Calculated properties

CaSrHf$_2$O$_6$ [No. 123]
functional: HSE06@PBE
calculated E$_g$^dir: 5.911 eV

WMoS$_2$Te$_2$ [No. 156], +4.5% shear strain between [1-100] and [0001]
functional: PBE+D3(BJ)
E$_{strained}$ − E$_{unstrained}$: 3.279 meV per atom
σ$_{shear}$: 1.145 GPa

NaLiMn$_2$S$_4$ [No. 6], -3% biaxial strain in the (001) plane
functional: DFT-PBE
DOS within ~0.2 eV of E$_F$: 0.452 states/eV per atom
spin polarization P close to the Fermi level: 99.99 %
highest spin magnetic moment among all atomic sites: 3.711 Bohr magnetons
E$_{strained}$ − E$_{unstrained}$: 6.572 meV per atom
direction-averaged in-plane stress σ$_{ip}$ (positive for tension): -1.712 GPa

Mn$_2$ZrTiO$_6$ [No. 146], +2.4% biaxial strain in the (0001) plane
functional: DFT-HSE06
remark: not the ground state
calculated band gap: 2.38 eV

BaMn$_2$Bi$_2$ [No. 139], +3.6% biaxial strain in the (100) plane
functional: DFT (LDA)
remark: doubtful: the gap is so narrow that the bands may be crossed or inverted
calculated E$_g$^dir: 0.072 eV

T′-La$_2$PdO$_4$
functional: SCAN
volume: 14.7 Å³/atom
experimental value: volume = 14.82 Å³/atom (diffraction)

Co$_3$Ni$_4$Cu [No. 156]
functional: EAM (force field)
C44: 55.89 GPa
Hill-averaged Poisson ratio: 0.313
longitudinal wave velocity of the polycrystalline aggregate: 5.370 km s⁻¹
polycrystalline transverse sound velocity: 2.804 km s⁻¹
θ$_D$^el: 418.1 K

TiZr$_2$NbN$_4$ [No. 65], on the lattice of HfZr2NbN4
functional: DFT-PBEsol
average nearest-neighbor distance: 2.227 angstrom
average nearest-neighbor distance at the 6-coordinate Ti site: 2.210 angstrom

Ba2Ti2N3F3 [P-4m2]
functional: DFT-PBE
volume: 14.2 Å³/atom

barium ferroniobate [No. 123], started as Amm2
functional: MACE-MPA-0 (machine-learned potential)
energy relative to the P4/mmm phase: 0.00 meV per atom

PtNi$_5$Ge$_2$Si$_4$ [No. 6], +3% biaxial strain in the (010) plane
functional: DFT-PBEsol
DOS within ~0.4 eV of E$_F$: 0.300 states/eV per atom
direction-averaged in-plane stress σ$_{ip}$ (positive for tension): 3.897 GPa

ordered W$_{0.5}$Mo$_{0.5}$S$_2$ [No. 187], +0.5% uniaxial strain along [0001]
functional: HSE06@PBE
calculated band gap: 1.44 eV
experimental value: unstrained W0.5Mo0.5S2 (alloy, P63/mmc): band gap = 1.4 eV (photoluminescence at ambient conditions)